Measurements on ScMn2NbO6 (R3) find a = 5.326, c = 14.179 Å (synchrotron powder X-ray diffraction at room temperature). Within PBE+U, ScMn2NbO6 [R3] is found to have an a of 5.388 angstrom and a c of 14.38 angstrom. Within DFT (PBE), WMoO6 (tungsten molybdenum oxide) [P4mm] is found to have an a of 5.331 angstrom, a c of 4.066 angstrom, a mass density of 5.400 g/cm³, a nearest-neighbor distance averaged over all atoms of 1.821 angstrom and a maximum distance from O to its first-shell neighbors of 1.913 angstrom. HfTiNi2Si4 (hafnium titanium nickel silicide) [Pm] was studied in DFT (PBE), where its a equals 5.919 angstrom, its unit-cell parameter b equals 2.920 angstrom, its c equals 6.666 angstrom, its mass density equals 6.575 g/cm³, its nearest-neighbor distance averaged over all atoms equals 2.430 angstrom and its conventional unit-cell parameter β equals 90.27 degrees. SiGe [Imm2] was studied in DFT (PBE), where its a equals 3.966 angstrom, its unit-cell parameter b equals 6.861 angstrom, its c equals 6.870 angstrom, its mass density equals 3.578 g/cm³ and its nearest-neighbor distance averaged over all atoms equals 2.403 angstrom. AuCuSn2 [P-6m2] was studied in DFT (PBE), where its a equals 4.310 angstrom, its c equals 10.71 angstrom, its mass density equals 9.596 g/cm³ and its nearest-neighbor distance averaged over all atoms equals 2.687 angstrom. Y2HfTiO7 (yttrium hafnium titanium oxide) [Cm] ((100) in-plane biaxial strain of +0.5%) was studied in DFT (PBEsol), where its a equals 6.718 angstrom, its unit-cell parameter b equals 9.440 angstrom, its c equals 5.408 angstrom, its mass density equals 5.085 g/cm³, its nearest-neighbor distance averaged over all atoms equals 1.942 angstrom and its shortest Hf–X distance (X in the first shell) equals 1.952 angstrom. Experimentally, PtFe (P4/mmm) has a = 2.722, c = 3.7 Å (diffraction). Experimentally, PtFe (tetraferroplatinum, P4/mmm) has a density of 15.07 g/cm³. L10 PtFe [P4/mmm] was studied in DFT (PBEsol), where its a equals 3.183 angstrom, its c equals 2.701 angstrom, its mass density equals 15.23 g/cm³ and its nearest-neighbor distance averaged over all atoms equals 2.625 angstrom. Within DFT (PBE), HfTiV2O8 [P2] is found to have an a of 5.429 angstrom, a unit-cell parameter b of 5.442 angstrom, a c of 5.570 angstrom, a mass density of 5.270 g/cm³, a nearest-neighbor distance averaged over all atoms of 1.928 angstrom and a conventional unit-cell parameter β of 119.1 degrees. BaZrSb6 (barium zirconium antimonide) [C2/m] was studied in DFT (PBE), where its a equals 15.27 angstrom, its unit-cell parameter b equals 4.305 angstrom, its c equals 9.624 angstrom, its mass density equals 6.153 g/cm³, its nearest-neighbor distance averaged over all atoms equals 2.983 angstrom and its conventional unit-cell parameter β equals 125.1 degrees. When WSi2 (I4/mmm) is measured, a = 3.21 Å (MoSi2 type) and the density is 9.75 g/cm³ (MoSi2 type (C11b), X-ray density). tetragonal tungsten silicide [I4/mmm] was studied in DFT (PBE), where its a equals 3.227 angstrom, its c equals 7.865 angstrom, its mass density equals 9.729 g/cm³ and its nearest-neighbor distance averaged over all atoms equals 2.612 angstrom. In experiments on unstrained MoAl5 (P6322), a = 4.912, c = 8.86 Å (diffraction). In experiments on unstrained MoAl5 (phase not stated), the density is 3.981 g/cm³ (X-ray). Within DFT (r2SCAN), MoAl5 intermetallic [P6322] (uniaxial [0001] strain of +2%) is found to have an a of 4.852 angstrom, a c of 9.002 angstrom, a mass density of 4.177 g/cm³, a nearest-neighbor distance averaged over all atoms of 2.769 angstrom, a shortest Mo–X distance (X in the first shell) of 2.766 angstrom and a maximum distance from Mo to its first-shell neighbors of 2.801 angstrom. Within DFT (r2SCAN), hafnium zirconate (HfZrO4) [R-3m] (under 3 GPa) is found to have an a of 3.567 angstrom, a c of 17.47 angstrom, a mass density of 8.635 g/cm³, a nearest-neighbor distance averaged over all atoms of 2.175 angstrom, a shortest O–X distance (X in the first shell) of 2.168 angstrom and a maximum distance from O to its first-shell neighbors of 2.200 angstrom.